Measurements on NbLa2LiO6 (P21/c) find a = 5.603, b = 5.763 Å (3.5 K, neutron powder diffraction, on the paper's own axes). According to r2SCAN, double perovskite NbLa2LiO6 (+0.5% [001] uniaxial strain) has a lattice constant a of 5.619 Å, a lattice constant b of 5.752 Å, a lattice constant c of 9.750 Å, a density of 6.106 g/cm³, a mean distance to the nearest neighbour of 2.084 Å and a shortest distance from La to its first shell of neighbours of 2.386 Å.